Calculated properties

DFT (PBEsol) run on Ba3SnHf2O9 (P4/mmm, No. 123) (remark: without LO-TO splitting) finished: highest Γ-point phonon frequency = 734 cm⁻¹
DFT (PBE) run on ZnZrN2 (Ima2, No. 46), on the lattice of SnZrN2 finished: calculated band gap = 0.7 eV
DFT (PBEsol) run on LiSr4Mg (I422, No. 97) finished: a-axis lattice constant = 8.585 Å, lattice parameter c = 6.935 Å, D_calc = 2.480 g/cc, ⟨dNN⟩ = 3.585 Å, minimum first-shell distance around Sr = 3.643 Å, first-shell Sr bond distance (max.) = 4.532 Å
RPBE run on LiSi (lithium monosilicide) (Fd-3m, No. 227) finished: electronic DOS in a window of about ±0.2 eV centered on the Fermi energy = 0.384 states/eV per atom
HSEsol run on Pb8Se7Te (C2/m), +2% biaxial strain in the (100) plane finished: calculated Eg (direct) = 0.573 eV
rigid-ion Morse (force field) run on low cristobalite (silica) finished: V/N = 13 Å³/atom [expt.: volume 14.27 Å³/atom (296 K, diffraction)]
DFT (PBE) run on Ba2HfPbO6 (P4/mmm), +2% biaxial strain in the (001) plane (remark: without LO-TO splitting) finished: highest Γ-point phonon frequency = 687 cm⁻¹
SevenNet-0+D3(BJ) (machine-learned potential) run on Ga4AlPAs4 (R3m, No. 160) finished: bulk elastic modulus = 69 GPa